compound, symmetry, system, functional, remark, result, experiment
YScN2, C2/m, "(010)-oriented surface, d_slab = 9.9 Å", DFT (PBEsol), -, electron affinity 2.59 eV, -
BeHgS2, I-42d, -, DFT (PBEsol), -, formation energy -0.61 eV/atom, -
Sc3PdAg3O8, C2/m, "V_Sc^0 defect (site 1 of 2), 30-site supercell, all Δμ = 0 relative to the elemental phases", DFT-LDA, doubtful: it includes the strain energy of another functional's geometry, formation energy 12.71 eV, -
CoPt2Al, P4/mmm, "Cd_Al defect, 1 in every 8 substituted", PBEsol+DMFT, -, largest lasting moment of a d shell in the paramagnet 1.835 μB; largest instantaneous moment of a d shell 1.966 μB, -
Rb2PdBr3I, Amm2, -, r2SCAN meta-GGA, -, shear modulus (Hill average) 6.43 GPa; Young's modulus (Hill average) 16.08 GPa; Poisson's ratio (Hill average) 0.251; longitudinal speed of sound in a polycrystal 2.236 km/s; transverse speed of sound in a polycrystal 1.288 km/s; elastic Debye temperature 125.1 K, -
ferroelectric LiNbO3, R3c, -, HSE06 hybrid DFT, -, formation energy -2.72 eV/atom, "formation enthalpy = -1342 kJ/mol, or -2.782 eV/atom (rhombohedral, powder, 298 K, oxide melt solution calorimetry with thermochemical cycle)"
orthorhombic cadmium diphosphide, -, "Fe_Cd defect, 12.5% Fe-doped", r2SCAN+rVV10, -, net spin moment of the cell 4 μB; largest spin moment on one atom 3.270 μB, -
Ba2BiNbO6, C2/m, "(010)-oriented surface, d_slab = 12.0 Å", DFT-LDA, doubtful: it includes the strain energy of another functional's geometry, surface energy 0.99 J/m2, -
D022 niobium trialuminide, I4/mmm, "V_Nb^0 defect, 36-atom host supercell", r2SCAN meta-GGA, -, density of states within about 0.4 eV of the Fermi level 0.201 states/eV per atom, -
SnSi5C4Ge2, Pmm2, "Ge_Sn^0 defect, 48-atom host supercell", rSCAN, -, density of states within about 0.4 eV of the Fermi level 0.107 states/eV per atom, -
Co2PdNi2, I4/mmm, -, r2SCAN meta-GGA, -, net magnetic moment 1.12 μB/atom, -
ScTe4, -, "(100) surface slab, ~13 Å thick", DFT (PBEsol), -, lattice constant a 6.304 Å; lattice constant b 7.594 Å; mean distance to the nearest neighbour 2.870 Å; height between the outermost atoms 10.17 Å, -